Simulation summary

formula & symmetry & system & functional & calculated band gap [eV] & experimental value \\
\hline
AgBiCr2O8 & I-4, tetragonal & - & PBE & 1.39 & - \\
cesium chlorate & R3m, rhombohedral & - & HSE06 & 6.90 & - \\
cubic perovskite CsHgF3 & - & - & r2SCAN+rVV10 & 1.19 & - \\
K2WO3S & C2/m & - & HSE06 & 4.74 & - \\
lithium tellurate & P4122, tetragonal & - & HSE06 & 4.43 & - \\
cubic potassium hexachlorostannate(IV) & - & - & HSE06 & 3.72 & - \\
beryllium aluminum oxide & Fd-3m, cubic & - & HSE06 & 8.64 & BeAl2O4 (Pnma): band gap 9.0 eV (single crystal, 300 K, estimate from VUV reflection and luminescence excitation spectra) \\
Ba4Ru3O10 & Cmce & - & HSE06 & 1.59 & - \\
NaBeP & P4/nmm & - & DD-RSH-CAM & 2.52 & - \\
Na3In3Te2Se4 & R3m, rhombohedral & - & HSE06 & 0.66 & - \\
ZnCrO3 & P-1, triclinic & - & r2SCAN+rVV10 & 0.28 & - \\
CsNbS3 & Cmc21, orthorhombic & - & GW (G₀W₀@r2SCAN) & 1.51 & - \\
ordered CsBr0.3Cl0.7 & Cmmm, orthorhombic & - & PBE & 3.99 & - \\
FeNbI6 & Cm & - & r2SCAN+U & 0.76 & - \\
NaInS2 & R-3m, rhombohedral & start: r²SCAN & GW (G₀W₀@r2SCAN) & 3.28 & band gap 2.3 eV \\
K2Mg2BiSb & P4/nmm, tetragonal & - & HSE06 & 1.30 & - \\
TaNiB & Pnma, orthorhombic & - & HSE06 & 0.00 & - \\
Ca2(CN2)Te & C2/m, monoclinic & - & HSE06 & 2.88 & - \\
spinel ZnCr2S4 & Fd-3m & - & r2SCAN & 0.93 & - \\
GdLuAl4 & F-43m, cubic & - & r2SCAN & 0.00 & - \\
V2WI12 & P-31m, trigonal & - & r2SCAN+rVV10 & 0.29 & - \\
AgBaOBr & Pmma & - & PBE & 1.92 & - \\
Zr2HgGe2Te2 & I4/mmm, tetragonal & - & r2SCAN & 0.00 & - \\
Ba2ScVO6 & Cmc21, orthorhombic & - & HSE06 & 4.28 & - \\